Simulation summary

r2SCAN predicts that In substituting for Co in CsCl-type CoSi [Pm-3m] (1 in 16) has a lattice constant a of 2.803 Å, a mean distance from the doped site to its 8 nearest neighbours of 2.609 Å and a change in volume per atom of 4.344 %. PBEsol predicts that Ti2Te3 [C2/m, monoclinic] has an energy of formation of -0.75 eV per atom. MACE-MPA-0 (machine-learned potential) gives a Ca-for-In substitution in indium(II) sulfide [Pnnm, orthorhombic] (1 in 16) (remark: doubtful: it relaxed to a cell whose proportions differ from the given one's by over 8%) a substitution energy of -1.64 eV. r2SCAN gives a C-for-N substitution (site 4 of 8) in NbMo3N4 [P3m1, trigonal] (12.5% C) a density of states within about 0.4 eV of the Fermi level of 0.401 states/eV per atom. r2SCAN+rVV10 gives a neutral Hf vacancy in HfMn4Ga [F-43m, cubic] (24-atom cell) a density of states within about 0.4 eV of the Fermi level of 1.120 states/eV per atom, a spin polarisation near the Fermi level of 0.41 %, a net spin moment of the cell of 35.04 μB and a largest spin moment on one atom of 2.844 μB. r2SCAN gives Ta4Se3S3 [Pm] a bulk modulus of 83 GPa. PBEsol gives a Bi-for-Ge substitution in ThFe2Ge2 [I4/mmm, tetragonal] (1 in 10) a density of states within about 0.4 eV of the Fermi level of 0.829 states/eV per atom. HSE06 gives the (001) surface of ZnMoO4 [P2/c] (4.9 Å film) a computed band gap of 4.94 eV. When bulk ZnMoO4 (P2/c) is measured, the band gap is 3.17 eV (powder, diffuse reflectance). HSE06 gives KYO2(11-20) surface [P63/mmc, hexagonal] (3.4 Å film) a mean distance to the nearest neighbour of 2.207 Å, a distance between the film's outermost nuclei of 2.220 Å and a shortest distance between two atoms of 2.093 Å. r2SCAN-L predicts that Si2CSn [Ama2, orthorhombic] has a density of states within about 0.4 eV of the Fermi level of 0.322 states/eV per atom. r2SCAN+SOC predicts that Sc6ZnTe2(10-10) surface [P-62m, hexagonal] (13.3 Å film) has a work function of 3.46 eV. HSE06 predicts that Sc4Au3Ge(10-10) surface [R-3m, rhombohedral] (5.5 Å film) (remark: doubtful: it includes the strain energy of another functional's geometry) has a surface energy of 1.24 J/m².